Calculated properties

Compound, Symmetry, Method, Volume [Å³ per atom], experimental value
Hg2ZnTe3, Cc, r2SCAN+rVV10, 32, -
BiK3Te3, "P2_13, cubic", r2SCAN, 41, volume 39.82 Å³/atom (diffraction)
SrCd, Pm-3m, r2SCAN, 33, volume 32.07 Å³/atom (diffraction)
In31SiN32, Pm-3m, r2SCANh, 12, -
NiTa, "R-3m, rhombohedral", r2SCAN, 14, -
CuPt-ordered Ga0.5Al0.5As, -, r2SCAN, 23, -
K3Au5In, Imma, r2SCAN, 26, "volume 25.80 Å³/atom (293 K, diffraction)"
Y4GeTe3, "Cmmm, orthorhombic", r2SCAN+rVV10, 28, -
rock-salt AgF, Fm-3m, r2SCAN+rVV10, 15, volume 14.89 Å³/atom (diffraction)
BiYTe3, "R3m, rhombohedral", HSE06+D3, 32, -
Lu3SnC, Pm-3m, r2SCAN+rVV10, 21, -
Mo2Sr5N7, "P-1, triclinic", r2SCAN+rVV10, 18, volume 17.53 Å³/atom (diffraction)
La4Ag, I4/m, r2SCAN, 34, -
ordered BaZr0.125Ti0.875O3, "I4mm, tetragonal", r2SCAN+rVV10, 13, -
Nb2TiCdO8, "P2, monoclinic", r2SCAN, 12, -
Sn8TiHg7Ag16Se8S24, "Cm, monoclinic", r2SCAN+rVV10, 25, -
IrCo7, "Fm-3m, cubic", r2SCAN, 12, -
CuPr3Si3, "Imm2, orthorhombic", r2SCAN+rVV10, 23, -
In4Ra3O9, "R-3m, rhombohedral", r2SCAN, 16, -
GaSiO3, "P-31m, trigonal", PBEsol, 11, -
Nb3NiSi3, C2/m, r2SCAN, 15, -
Os3Ge, "P4/mmm, tetragonal", r2SCAN, 14, -
Bi8CuAl7(BO3)16, P1, r2SCAN, 13, -
ZnRh2B, "Cmcm, orthorhombic", r2SCAN, 12, -